First-principles data

- Ta₂O₅ (Pmmn): DFT-r2SCAN lowest ω_opt(Γ) (< 0 if imaginary) 26.93 1/cm, Tr(κL)/3 at 300 K 12.46 W/mK, average lattice thermal conductivity of the isotopically pure crystal at 300 K 12.47 W/mK [experimental value: Ta2O5 (phase not stated): thermal conductivity 0.2 W/(m K) (thin film coating, photothermal displacement)]
- Hf₂Ti₂N₃ (I4/mmm): DFT-PBEsol calculated band gap Eg 0.00 eV
- YTaN₂O (Ima2): MACE-MPA-0 (machine-learned potential) heat of formation -1.98 eV/atom
- Zn5STe4 (Imm2): DFT-r2SCAN mh* (harmonic average over directions) 0.379 m₀
- Cs₂Zn₂AsSb (P6̄m2): PET-OMat-S (machine-learned potential) (remark: without LO-TO splitting) highest Γ-point phonon frequency 211 1/cm
- Ca₂LaTaO₆ (C2/m): MACE-MPA-0 (machine-learned potential) (remark: without LO-TO splitting) highest Γ-point phonon frequency 733 1/cm
- CuNi2Co3 (P4/mmm): OFR2 total magnetic moment per atom 1.10 μB per atom
- V4Au (I4/m), on the lattice of Ta4Au: DFT-HSE06 lowest ω_opt(Γ) (< 0 if imaginary) -215.0 1/cm
- MgInZr₈Cu₂ (I4/mmm): DFT (LDA) average volume per atom 19.7 A^3/atom
- MgCd₅S₆ (R3): DFT-PBEsol lowest ω_opt(Γ) (< 0 if imaginary) 43.73 1/cm, mean electronic dielectric constant ε∞ 5.767, direction-averaged n(0) 2.401
- Ni₃InSnSe₂ (R3̄m): DFT-HSE06 heat of formation -0.40 eV/atom
- Hf₂N (P3̄m1): DFT-r2SCAN average volume per atom 15.5 A^3/atom
- PbHgS₂ (P3m1): PET-OMAD-S (machine-learned potential) heat of formation -0.25 eV/atom
- Fe2Ni (Cmmm): WC near-Fermi-level density of states (DOS, window half-width ≈ 0.2 eV) 0.961 states/eV per atom, degree of spin polarisation around EF -40.19 %, largest on-site spin moment 2.459 μB
- BePbSb₂ (I4̄2d), (100) in-plane biaxial strain of -1%: DFT-r2SCAN unit-cell parameter c 12.27 Å, crystal density 6.576 g/cc, mean NN distance 2.567 Å, min. Sb–1NN distance 2.453 Å, longest Sb bond length in the first coordination shell 2.454 Å, strain perpendicular to the (100) plane 0.913 %
- SrZn₂Cl₆ (C2/m): DFT-r2SCAN electron band mass 0.52 m₀
- rock-salt InN (Fm-3m), -2.4% biaxial strain in the (110) plane: DFT-r2SCAN (remark: without LO-TO splitting) highest Γ-point phonon frequency 369 1/cm [experimental value: InN (F-43m): highest zone-centre phonon 457 cm⁻¹ (film, Raman scattering)]
- ordered ScTe₀.₅Se₀.₅ (P6̄m2): PET-OMAD-S (machine-learned potential) elastic stiffness constant C44 69.37 GPa, νH 0.278, longitudinal sound speed in the polycrystalline material 4.814 km/s, polycrystalline shear wave velocity 2.670 km/s, Debye temperature derived from elastic moduli 315.4 K
- TaHfMoRh (P4mm): DFT-PBEsol (remark: doubtful) ⟨vF⟩ 3.255 10⁵ m/s
- Hf₂GeSiO₈ (C2/m): AM05 calculated minimum direct energy gap 1.573 eV
- TaZrCrMo₃ (R3m): DFT-HSE06 compression modulus 231 GPa
- ordered AlP₀.₆As₀.₄ (Imm2): TPSSh calculated band gap Eg 2.03 eV
- La3AlS6 (P3m1): r²SCAN+SOC average volume per atom 24.8 A^3/atom
- Pb₅S₂SeTe₂ (C2/m): SOGGA (remark: doubtful: it includes the strain energy of another functional's geometry) heat of formation -0.41 eV/atom